Calculated properties

Compound, Symmetry, System, lab value, Method, Theoretical minimum direct band gap [eV]
copper mercury aluminum sulfide CuHg2AlS4, No. 121, -, -, hybrid DFT (HSE06), 1.481
Mg5S4Te, No. 119, -, -, DFT (r2SCAN), 2.548
cadmium magnesium telluride Cd3Mg2Te5, No. 44, -, "Cd0.6Mg0.4Te (alloy, F-43m): band gap 2.35 eV (film, 5 K)", DFT (PBEsol), 1.207
gallium aluminum nitride GaAl2N3, No. 44, "+2% biaxial strain parallel to (001), zero out-of-plane strain", "GaAl2N3 (alloy, P63mc): band gap 4.87 eV (film, optical transmittance and reflectance)", DFT (PBEsol), 2.913
CaC2-type BaO2, -, -4.5% (110) biaxial strain, -, HSEsol, 3.559
RaSnO3, Pm-3m, -, -, hybrid DFT (HSE06), 2.229
Hf2N2Se, Immm, on the lattice of Hf2N2S, -, DSH, 3.057
tin zinc selenide SnZnSe2, No. 160, -, -, r2SCAN+D3(BJ), 0.968